First-principles data

formula & space group & case & lab value & theory & remark & V/N [Å³/atom] \\
\hline
Ag2PbSnO4 & P-6m2 & at 6 GPa & - & PET-OMAD-S (machine-learned potential) & - & 16 \\
Ti2CrAg & P4/mmm & - & - & MACE-MPA-0 (machine-learned potential) & doubtful: it relaxed to a cell whose proportions differ from the given one's by over 8% & 16 \\
Rb2TcF6 & P-3m1 & - & volume 16.21 Å³/atom (200 K, diffraction) & r2SCAN & - & 16 \\
Zn2GeSn3O6 & Cm & - & - & PBEsol & - & 16 \\
CdHgS2 & Pmc21 & - & - & HSE06 & - & 26 \\
Sc6MgZnO2 & Fm-3m & +0.8% biaxial strain in the (110) plane & - & PET-OMat-S (machine-learned potential) & - & 18 \\
Zr2WSi2 & P4/mbm & +2.4% biaxial strain in the (001) plane & - & r2SCAN & - & 17 \\
PbAg2GeO4 & I222 & at 8 GPa & - & SCAN & - & 14 \\
carbon dioxide (CO2) & R-3c & - & CO2 (Pa-3): volume 14.82 Å³/atom (150 K, diffraction) & MACE-MPA-0+D3(BJ) (machine-learned potential) & - & 16 \\
HgZn4SeTe4 & Cm & at 4.5 GPa & - & Stillinger-Weber (force field) & - & 26 \\
Cs2Na3Br5 & C2/m & - & - & PBEsol & - & 34 \\
BaRa2Ga3Si3H3 & R3 & - & - & PET-MAD-S 1.6 (machine-learned potential) & - & 22 \\